HSE06 predicts that Sr2InTaO6 [P21/c] has a computed bandgap of 2.2 eV. In experiments on it, the band gap is 3.84 eV (powder, diffuse reflectance).
HSE06 predicts that AgP2 [P21/c] has a computed bandgap of 1.2 eV.
r2SCAN predicts that Na5Au13 [R3m] has a computed bandgap of 0.0 eV.
HSE06 predicts that LiYb2Cl5 [C2/c] has a computed bandgap of 3.8 eV.
DD-r²SCANH with spin-orbit coupling predicts that Li4BaTe3 [P4/mmm] has a computed bandgap of 2.5 eV.
HSE06 with spin-orbit coupling predicts that La2PdPtBi2 [P-4m2] has a computed bandgap of 0.0 eV.
HSEsol predicts that Au6TeS2 [P42/nnm] has a computed bandgap of 3.0 eV.
r²SCAN+U gives Mn2GeO4 [Fd-3m] a computed bandgap of 1.5 eV.